According to hybrid DFT (HSE06), 4H-metallic silver has an atomic volume of 18 A^3/atom. Experimentally, Ag (P63/mmc) has a volume of 18.04 Å³/atom (diffraction).
According to DFT (r2SCAN), Na2YBiTe4 [P2/m, monoclinic] (under biaxial strain of +2% in the (100) plane) has an atomic volume of 33 A^3/atom.
According to hybrid DFT (HSE06), ordered Sn2.5Ge0.5SiC [Cm, monoclinic] has an atomic volume of 22 A^3/atom.
At the rVV10 level, SnPtS2Te2 [P3m1, trigonal] (under biaxial strain of +2% in the (0001) plane) shows an atomic volume of 26 A^3/atom.
According to SevenNet-l3i5 (machine-learned potential), LiIrO2 [P-3m1, trigonal] has an atomic volume of 10 A^3/atom.
According to DFT-PBEsol, ordered In0.75Al0.25P [Pm, monoclinic] has an atomic volume of 24 A^3/atom.
According to PET-OMat-S (machine-learned potential), YNi4In [F-43m, cubic] has an atomic volume of 15 A^3/atom.
According to AM05, NiIn2 [P4/mmm] has an atomic volume of 19 A^3/atom.